DFT results

According to WC, palladium (Pd) has a direction-averaged Drude plasma frequency of 7.069 eV and a ρ × λ (directional average) of 4.290 10⁻¹⁶ Ω m². In experiments on it, the plasma energy is 5.46 eV (Drude fit by eye to infrared optical constants).
According to DFT (PBEsol), W3Fe (No. 225) has a direction-averaged Drude plasma frequency of 3.544 eV, a ρ × λ (directional average) of 18.34 10⁻¹⁶ Ω m², a mixing energy relative to W and Fe in the Im-3m structure of 165.0 meV/atom, a Poisson's ratio from the Hill-averaged bulk and shear moduli of 0.319, a longitudinal sound velocity v_l (polycrystalline) of 5.085 km s⁻¹ and a speed of sound (shear waves, polycrystal) of 2.620 km s⁻¹.